First-principles data

When Fe5F14 (P-1) is calculated with r2SCAN+U, the theoretical smallest direct band-gap energy Eg,dir is 0.95 eV.
When BiRb₂S₄Y (P2/m) is calculated with hybrid DFT (HSE06), the theoretical smallest direct band-gap energy Eg,dir is 2.97 eV.
When Ag₂AlBS₄ (I4̄) is calculated with hybrid DFT (HSE06), the theoretical smallest direct band-gap energy Eg,dir is 3.41 eV.
We ran DFT (r2SCAN) on CrLa₂MnO₆ (P2₁/c) and found that its theoretical smallest direct band-gap energy Eg,dir is 0.68 eV.
We ran hybrid DFT (HSE06) on K₂S₅Sn₂ (C2/c) and found that its theoretical smallest direct band-gap energy Eg,dir is 2.58 eV.
When Cl₂GeY₂ (R3̄m) is calculated with hybrid DFT (HSE06), the theoretical smallest direct band-gap energy Eg,dir is 1.03 eV.
Measurements on Ag2GeS3 (Cmc21) find a smallest direct gap of 2.13 eV (powder, UV-vis diffuse reflectance). We ran DFT (r2SCAN) on Ag₂GeS₃ (Cc) and found that its theoretical smallest direct band-gap energy Eg,dir is 0.88 eV.
When Cl3CsCu (hexagonal, P6122) is measured, the optical gap is 2.2 eV (film, 298 K, direct, UV-Vis Tauc plot). We ran DFT (r2SCAN) on Cl₃CsCu (C2/c) and found that its theoretical smallest direct band-gap energy Eg,dir is 1.01 eV.
When Th2HfTe6 (P-31m) is calculated with hybrid DFT (HSE06), the theoretical smallest direct band-gap energy Eg,dir is 1.64 eV.
When CF₂NSc₃ (P2₁/m) is calculated with hybrid DFT (HSE06), the theoretical smallest direct band-gap energy Eg,dir is 1.26 eV.
When NiH2F4 (Fdd2) is calculated with hybrid DFT (HSE06), the theoretical smallest direct band-gap energy Eg,dir is 6.46 eV and the ρ_calc is 3.17 g/cm³.
We ran hybrid DFT (HSE06) on Be₂F₆LiNa (C2/c) and found that its theoretical smallest direct band-gap energy Eg,dir is 10.32 eV.
We ran hybrid DFT (HSE06) on Cs2KCd3As3 (P63/mcm) and found that its theoretical smallest direct band-gap energy Eg,dir is 0.53 eV.
When CdIn₄Sb₄Se (R3m) is calculated with hybrid DFT (HSE06), the theoretical smallest direct band-gap energy Eg,dir is 0.32 eV.
When AuCuI₄ (C2/c) is calculated with hybrid DFT (HSE06), the theoretical smallest direct band-gap energy Eg,dir is 1.35 eV, the ρ_calc is 5.20 g/cm³ and the formation energy with respect to competing phases is -1 meV atom⁻¹.
We ran r2SCANh on O₇PbS₂ (C2/c) and found that its theoretical smallest direct band-gap energy Eg,dir is 6.24 eV, its bandgap calculated with spin–orbit coupling (SOC) is 5.50 eV and its ρ_calc is 3.46 g/cm³.
We ran hybrid DFT (HSE06) on BaAgSb (P63/mmc) and found that its theoretical smallest direct band-gap energy Eg,dir is 1.01 eV and its ρ_calc is 6.37 g/cm³.
We ran r2SCAN+U on CaMn₂O₆Sr (C222₁) and found that its theoretical smallest direct band-gap energy Eg,dir is 2.53 eV.
In experiments on CdO (Fm-3m), the smallest direct gap is 2.22 eV (polycrystal, optical, degenerate n-type, annealed at 800 C, Burstein-shifted, photocurrent spectroscopy). When wurtzite CdO is calculated with hybrid DFT (HSE06), the theoretical smallest direct band-gap energy Eg,dir is 1.11 eV.
We ran HSEsol on PRbZn (P6₃/mmc) and found that its theoretical smallest direct band-gap energy Eg,dir is 1.43 eV, its ρ_calc is 3.94 g/cm³ and its formation energy with respect to competing phases is -75 meV atom⁻¹.
We ran hybrid DFT (HSE06) on MoN₂Ni (P6₃/mmc) and found that its theoretical smallest direct band-gap energy Eg,dir is 0.51 eV.
As measured, AlF3 (R-3c) has a band gap of 11.0 eV (approximate value). As measured, AlF3 (trigonal, R-3c) has a density of 3.1 g/cm³. When AlF₃ (P6₃22) is calculated with hybrid DFT (HSE06), the theoretical smallest direct band-gap energy Eg,dir is 10.45 eV, the ρ_calc is 3.54 g/cm³ and the formation energy with respect to competing phases is 69 meV atom⁻¹.
When Be₂Li₂O₃ (I2₁3) is calculated with hybrid DFT (HSE06), the theoretical smallest direct band-gap energy Eg,dir is 6.74 eV and the ρ_calc is 2.07 g/cm³.
We ran hybrid DFT (HSE06) on K₂Ni₃Se₄ (Fddd) and found that its theoretical smallest direct band-gap energy Eg,dir is 1.86 eV.